Benchmark for MgAgSb (I-4c2)

Volume: calculated: r2SCANh 22.33 Å³/atom; r2SCAN meta-GGA 22.41 Å³/atom; r2SCAN+rVV10 22.1 Å³/atom | measured: 22.27 Å³/atom (diffraction)
Lattice constant a: calculated: r2SCAN meta-GGA 9.222 Å; DFT (PBEsol) 9.145 Å | measured: 9.176 Å (diffraction)
Band gap: calculated: HSE06 hybrid DFT 0.30 eV; r2SCAN+rVV10 0.27 eV; r2SCANh 0.55 eV; r2SCAN meta-GGA 0.24 eV | measured: 0.16 eV (estimate from experiment)
Lattice constant c: calculated: DFT (PBEsol) 12.56 Å; r2SCAN meta-GGA 12.65 Å | measured: 12.696 Å (diffraction)
Lattice thermal conductivity at 300 K: calculated: Boltzmann equation in r2SCAN+rVV10 0.52 W/(m K) | measured: 0.85 W/(m K) (thermal conductivity, 300 K, less the electrons' part, fit to measured lattice thermal conductivity)